| Formula | Symmetry | Case | Functional | Remark | IP [eV] | observed |
|---|---|---|---|---|---|---|
| (101)-oriented As1 Ba4 P1 surface | #123 | 8.8 Å thin film | r2SCAN+D3(BJ) | - | 1.88 | - |
| Cl1 Sb1 Se1 | - | two-dimensional structure | GGA-PBEsol | doubtful | 5.82 | - |
| (100)-oriented Na2 O4 P1 Tl1 surface | #121 | 8.4 Å thin film | GGA-PBEsol | - | 5.69 | - |
| anatase (titanium dioxide) | - | (101) face, 10.5 Å thin film | GGA-PBEsol | - | 7.52 | ionisation energy 8.07 eV ((101) face, photoelectron spectroscopy) |
| (11-20)-oriented In1 Sb1 Te2 surface | #160 | 6.4 Å thin film | GGA-PBEsol | - | 4.28 | - |
| (001)-oriented Ge1 Si1 surface | #51 | 16.6 Å slab, dangling bonds saturated with H | GGA-PBEsol | - | 4.51 | - |
| Bi2 Sb4 Se1 Te8 | #8 | two-dimensional structure, number of layers: 1 | rVV10 | doubtful | 5.27 | - |
| TlGaO2 | Ima2 | (010) surface, 12.0 Å film | DFT-LDA | - | 5.17 | - |
| Bi2 Sb2 Se5 Te1 | - | two-dimensional structure | r²SCAN | doubtful | 5.79 | - |
| KInGe2O6 | C2/c | (001) surface, 10.9 Å film | DFT-LDA | - | 6.17 | - |
| Pt4 S3 Se5 | #6 | two-dimensional structure, number of layers: 1 | r2SCAN-L | doubtful | 5.84 | - |
| (010)-oriented Al4 As1 In1 P4 surface | #44 | 7.9 Å thin film | HSE | - | 5.55 | - |